DFT results

crystal; symmetry; system; experiment; method; result
Se4 Sn1 Ti1; P-3m1; +0.5% biaxial strain in the (0001) plane; -; PBE+D3(BJ); "N(E) within ~0.2 eV of E_F 0.208 states/eV per atom; elastic strain energy 0.309 meV per atom; ⟨σ_∥⟩ (tension positive) 0.596 GPa"
cubic PbTiO3; -; started as Pmmm; PbTiO3 (P4mm): volume = 12.68 Å³/atom (298 K, diffraction); MACE-MPA-0 (machine-learned potential); V/N 12.6 Å^3/atom
Ge1 In2 O7 Si1; Cm; -; -; PBEsol; V/N 12.5 Å^3/atom
Ge8 Si1 Sn1; Cm; -1.5% biaxial strain in the (001) plane; -; GFN1-xTB (tight binding); calculated bandgap energy 0.00 eV